DFT results

alpha-quartz GeO2 (space group P3121) by SevenNet-l3i5+D3(BJ) (machine-learned potential) -> volume 13.8 Å³ per atom; vs experiment: volume 13.53 Å³/atom (diffraction)
Zn3CdO4 (space group Pm-3m) by SevenNet-l3i5 (machine-learned potential) -> volume 11.2 Å³ per atom
FeCoPd (space group I4mm) by EAM (force field) -> volume 12.6 Å³ per atom
Cs3Sr2PbCl9 (space group P-3m1) by PBEsol -> volume 35.5 Å³ per atom
Mg4Se3Te (space group Cm) by LDA -> volume 27.1 Å³ per atom
SnPbS2 (space group P4/mmm) by LDA -> volume 24.1 Å³ per atom
PdNiAg2 (space group Pmmm) by PBE -> volume 15.4 Å³ per atom
manganese aluminum boride MAB phase (space group Cmmm) by PBEsol -> volume 8.9 Å³ per atom; vs experiment: volume 9.35 Å³/atom (diffraction)
In5GaN6 (space group P-4m2) by SCAN -> volume 14.8 Å³ per atom
Hf2ZrTiCl16 (space group P1) by SevenNet-0+D3(BJ) (machine-learned potential) -> volume 26.1 Å³ per atom
Cd2SSe (space group R-3m) by r²SCAN -> volume 21.7 Å³ per atom
AgAl3 (space group C2/m) by EAM (force field) -> volume 16.6 Å³ per atom
MoW2O9 (space group Cmmm) by PBE -> volume 15.3 Å³ per atom
Al5P3As2 (space group Imm2) by PBEsol -> volume 21.4 Å³ per atom
Cs2Pd2PtSe4 (space group Fmmm) by rev-vdW-DF2 -> volume 29.2 Å³ per atom
SbNbO4 (space group Pmn21) by MACE-MPA-0+D3(BJ) (machine-learned potential) -> volume 15.8 Å³ per atom; vs experiment: SbNbO4 (Pna21): volume 13.47 Å³/atom (diffraction)
CaPbHf2O6 (space group Pmm2) by MACE-MPA-0 (machine-learned potential) -> volume 14.3 Å³ per atom
gahnite (zinc aluminate) by PBE -> volume 9.8 Å³ per atom; vs experiment: volume 9.46 Å³/atom (diffraction)
Li3NbTe2S2 (space group Cmm2) by PBE -> volume 32.0 Å³ per atom
YGa3Sc6N10 (space group Pm) by PBEsol -> volume 11.1 Å³ per atom
MoRu3 (space group P6_3/mmc) by LDA -> volume 13.5 Å³ per atom
La2ZnHg (space group Fm-3m) by PET-OMat-S (machine-learned potential) -> volume 28.4 Å³ per atom
MgCdZnO3 (space group P2_1/m) by SevenNet-l3i5+D3(BJ) (machine-learned potential) -> volume 10.8 Å³ per atom
Ge2BiSbTe5 (space group Cm) by r²SCAN -> volume 32.8 Å³ per atom